Benchmark for Th2Zn17 (R-3m)

### Lattice constant c
| source | value | notes |
|---|---|---|
| PBEsol | 13 Å | calculated |
| expt. | 13.2 Å | Th2Zn17 type |

### Volume
| source | value | notes |
|---|---|---|
| r2SCAN | 15.95 Å³/atom | calculated |
| MACE-MPA-0 (machine-learned potential) | 16.57 Å³/atom | calculated |
| PBEsol | 15.64 Å³/atom | calculated |
| expt. | 16.35 Å³/atom | diffraction |

### Melting point
| source | value | notes |
|---|---|---|
| PET-MAD corrected by r2SCAN, by thermodynamic integration | 1238 K | calculated |
| expt. | 1288 K | thermal analysis in sealed Ta crucibles |